1. Ta3AsP2 in Cm: MACE-MPA-0 (machine-learned potential) bulk modulus K 206 GPa
2. InCuSSe in #156: DFT (PBEsol) formation energy per atom -0.39 eV/atom
3. L12 AuAg3 in Pm-3m, (111) surface, 4.8 Å film: PBE+D4 electron work function 4.88 eV
4. SnTiAs2Te2 in #44, (100) facet, 7.3 Å thin film: DFT (PBE) electron work function 4.58 eV
5. Ni2Fe3 in #166: vdW-DF2 net magnetic moment μ 1.83 μ_B/atom [experiment: Fe0.6Ni0.4 (alloy, Fm-3m): saturation moment per atom 1.8 μB (experimental value quoted from Swartzendruber et al.)]
6. β-Si3N4, carbon at the nitrogen position (site 1 of 2), substitution level 1/24: DFT (PBEsol) total magnetization of the cell 1 Bohr magnetons, maximum local spin moment 0.370 Bohr magnetons
7. Pb2SSe in P4/mmm, (110) surface, 12.0 Å film: HSE06@PBE ionization potential 4.78 eV
8. ZnMgBr3Cl in #2: PBE+D3(BJ) theoretical density 4.055 g/cc, avg. NN distance r_NN 2.575 angstrom, unit cell dimension a 6.549 angstrom, lattice parameter b 7.443 angstrom, unit-cell parameter c 7.444 angstrom, avg. distance from Cl to its 3 NNs 2.528 angstrom
9. xenotime-type LaPO4: DFT (PBE) mean atomic volume 14.2 A^3/atom [experiment: LaPO4 (P21/c): volume 12.66 Å³/atom (diffraction)]
10. SnW2NbS8 in #187, neutral tin-on-sulfur antisite defect (site 1 of 4), 36-atom supercell, elemental reference states: rev-vdW-DF2 defect formation energy 2.89 eV
11. ordered Ta0.5Nb0.5N in #187, (11-20) facet, 8.9 Å thin film: DFT (PBEsol) surface energy σ 2.86 J/m2
12. Ti2ZrN2O in #107, (110) facet, 6.6 Å thin film: revPBE (remark: doubtful: it includes the strain energy of another functional's geometry) surface energy σ 0.94 J/m2
13. W2MoTe3Se3, sheet: DFT (PBE) (remark: doubtful) ionization potential 4.97 eV
14. PtTe in R-3m, sheet, 1 layer: DFT (r2SCAN) (remark: doubtful: it includes the strain energy of another functional's geometry) formation energy per atom -0.33 eV/atom
15. Sn4Se5S3 in Cm, sheet, 1 layer: DFT (LDA) orientationally averaged effective hole mass (harmonic average) 0.397 mₑ
16. ordered MgS0.5Se0.5 in #160, (11-20) facet, 8.3 Å thin film: DFT (PBE) avg. NN distance r_NN 2.452 angstrom, film thickness (nucleus to nucleus) 6.737 angstrom, minimum interatomic distance 2.373 angstrom